{"formula": "Mo1 Se5 Te3 W3", "sg": "P3m1, trigonal", "xc": "rev-vdW-DF2", "remark": "doubtful: the gap is so narrow that the bands may be inverted", "directional harmonic mean hole mass ⟨1/mh*⟩⁻¹ [m_0]": 0.798}
{"formula": "Bi2 S1 Se1 Te1", "sg": "R3m, rhombohedral", "xc": "optB88-vdW", "directional harmonic mean hole mass ⟨1/mh*⟩⁻¹ [m_0]": 0.231}
{"formula": "CdSnO3", "sg": "R32", "xc": "PBE+D3", "remark": "doubtful", "directional harmonic mean hole mass ⟨1/mh*⟩⁻¹ [m_0]": 1.736}
{"formula": "C6 Hf1 Si5", "sg": "P3m1, trigonal", "xc": "SCAN", "directional harmonic mean hole mass ⟨1/mh*⟩⁻¹ [m_0]": 0.755}
{"formula": "Bi1 In1 Se2 Te1", "sg": "R3m, rhombohedral", "xc": "PBE+D3(BJ)", "directional harmonic mean hole mass ⟨1/mh*⟩⁻¹ [m_0]": 0.287}
{"formula": "MgSc2PbO6", "sg": "Imm2", "xc": "r²SCAN", "directional harmonic mean hole mass ⟨1/mh*⟩⁻¹ [m_0]": 1.208}
{"formula": "In1 N2 Y1", "sg": "P3m1, trigonal", "xc": "GGA-PBEsol", "remark": "doubtful", "directional harmonic mean hole mass ⟨1/mh*⟩⁻¹ [m_0]": 2.058}
{"formula": "Al4 As3 P1", "sg": "Cm, monoclinic", "case": "with the lattice vectors of Ga4PAs3", "xc": "GGA-PBEsol", "directional harmonic mean hole mass ⟨1/mh*⟩⁻¹ [m_0]": 0.324}
{"formula": "Li2 Mg1 O8 P2 Pb1", "sg": "P-3, trigonal", "xc": "revPBE+D3(BJ)", "remark": "doubtful", "directional harmonic mean hole mass ⟨1/mh*⟩⁻¹ [m_0]": 4.392}
{"formula": "hexagonal La2O3", "sg": "P-3m1", "case": "-3% biaxial strain in the (0001) plane, other dimensions held", "xc": "GGA-PBEsol", "directional harmonic mean hole mass ⟨1/mh*⟩⁻¹ [m_0]": 1.216, "E(ε) − E(0) [meV/atom]": 34.85, "average in-plane stress (σxx + σyy)/2 (tensile > 0) [GPa]": -12.21}
{"formula": "NaBiO2", "sg": "C2/c", "case": "-1.5% uniaxial strain along [001]", "xc": "PBE+D4", "directional harmonic mean hole mass ⟨1/mh*⟩⁻¹ [m_0]": 0.462, "E(ε) − E(0) [meV/atom]": 1.358, "uniaxial stress (tension positive) [GPa]": -1.841}
{"formula": "SnF2Br2", "sg": "Cmmm", "case": "+2.4% biaxial strain in the (010) plane, other dimensions held", "xc": "DFT-LDA", "remark": "doubtful", "directional harmonic mean hole mass ⟨1/mh*⟩⁻¹ [m_0]": 1.820}
{"formula": "Ba3 O9 Ti2 Zr1", "sg": "P4/mmm, tetragonal", "case": "(001) in-plane biaxial strain of -2.4%", "xc": "GGA-PBEsol", "directional harmonic mean hole mass ⟨1/mh*⟩⁻¹ [m_0]": 1.270, "E(ε) − E(0) [meV/atom]": 19.03, "average in-plane stress (σxx + σyy)/2 (tensile > 0) [GPa]": -9.751}
{"formula": "yttrium orthotantalate", "sg": "P-4m2, tetragonal", "xc": "MS2", "directional harmonic mean hole mass ⟨1/mh*⟩⁻¹ [m_0]": 1.358}
{"formula": "sinoite (disilicon dinitride oxide)", "case": "(100) in-plane biaxial strain of +1%", "xc": "WC", "directional harmonic mean hole mass ⟨1/mh*⟩⁻¹ [m_0]": 1.998}
{"formula": "SrGa2As2", "sg": "P21/c", "xc": "PBEsol+D3(BJ)", "directional harmonic mean hole mass ⟨1/mh*⟩⁻¹ [m_0]": 0.560}
{"formula": "O2 Sn1 Zn1", "sg": "P4mm, tetragonal", "case": "external pressure of 1.5 GPa", "xc": "GLLB-SC", "remark": "doubtful", "directional harmonic mean hole mass ⟨1/mh*⟩⁻¹ [m_0]": 0.906}
{"formula": "WMoS3Se", "case": "sheet, -0.8% uniaxial strain in its plane, at right angles to a shortest lattice vector", "xc": "DFT-LDA", "remark": "doubtful", "directional harmonic mean hole mass ⟨1/mh*⟩⁻¹ [m_0]": 0.507}
{"formula": "wurtzite InP", "sg": "P63mc", "xc": "r²SCAN", "directional harmonic mean hole mass ⟨1/mh*⟩⁻¹ [m_0]": 0.204, "experimental value": "InP (P63mc): hole mass 0.25 m_e (nanostructure, in the basal plane, magneto-photoluminescence up to 29 T)"}
{"formula": "LiAgCSe3", "sg": "Cc", "xc": "GGA-PBEsol", "directional harmonic mean hole mass ⟨1/mh*⟩⁻¹ [m_0]": 0.767}
{"formula": "rhombohedral aluminium carbide", "case": "(11-20)-plane biaxial strain: +3.6%, cell clamped out of plane", "xc": "GGA-PBE", "directional harmonic mean hole mass ⟨1/mh*⟩⁻¹ [m_0]": 0.628, "E(ε) − E(0) [meV/atom]": 33.77, "average in-plane stress (σxx + σyy)/2 (tensile > 0) [GPa]": 11.96}
{"formula": "Br1 Cl1 I4 Rb2 Sn1", "sg": "I4mm, tetragonal", "xc": "GGA-PBEsol", "remark": "doubtful: the gap is so narrow that the bands may be inverted", "directional harmonic mean hole mass ⟨1/mh*⟩⁻¹ [m_0]": 0.731}
{"formula": "O10 Ta3 V1", "sg": "Pm, monoclinic", "case": "(001) in-plane biaxial strain of +2%", "xc": "GLLB-SC", "remark": "doubtful", "directional harmonic mean hole mass ⟨1/mh*⟩⁻¹ [m_0]": 3.445}
{"formula": "Cd7 Se8 Zn1", "sg": "P3m1, trigonal", "xc": "DFT-LDA", "directional harmonic mean hole mass ⟨1/mh*⟩⁻¹ [m_0]": 0.127}
{"formula": "Ge1 N8 Si3 Sn2", "sg": "Pm, monoclinic", "case": "(010)-plane biaxial strain: -3%, cell clamped out of plane", "xc": "GGA-PBE", "remark": "doubtful", "directional harmonic mean hole mass ⟨1/mh*⟩⁻¹ [m_0]": 1.828, "E(ε) − E(0) [meV/atom]": 26.06}
{"formula": "GeSiO4", "sg": "I-4", "case": "-2% uniaxial strain along [100]", "xc": "GGA-PBE", "remark": "doubtful", "directional harmonic mean hole mass ⟨1/mh*⟩⁻¹ [m_0]": 6.748}
{"formula": "Ge1 Mg2 O6 Sn1", "sg": "R3, rhombohedral", "xc": "r2SCAN+rVV10", "directional harmonic mean hole mass ⟨1/mh*⟩⁻¹ [m_0]": 1.897}
{"formula": "In1 P1 S1 Zn1", "sg": "R3m, rhombohedral", "xc": "DFT-LDA", "directional harmonic mean hole mass ⟨1/mh*⟩⁻¹ [m_0]": 0.202}
{"formula": "Ge3 O8 Ti1", "sg": "Immm, orthorhombic", "xc": "DFT-LDA", "directional harmonic mean hole mass ⟨1/mh*⟩⁻¹ [m_0]": 1.525}
{"formula": "Be1 Br1 Cl1", "sg": "Ima2, orthorhombic", "case": "uniaxially strained by +1% along [001]", "xc": "GLLB-SC", "remark": "doubtful", "directional harmonic mean hole mass ⟨1/mh*⟩⁻¹ [m_0]": 1.833}
{"formula": "SiSe2", "sg": "I-42d", "xc": "GGA-PBEsol", "remark": "doubtful", "directional harmonic mean hole mass ⟨1/mh*⟩⁻¹ [m_0]": 0.470}
{"formula": "aluminium antimonide", "xc": "PW91", "directional harmonic mean hole mass ⟨1/mh*⟩⁻¹ [m_0]": 0.173, "experimental value": "hole mass 0.4 m_e (mean value)"}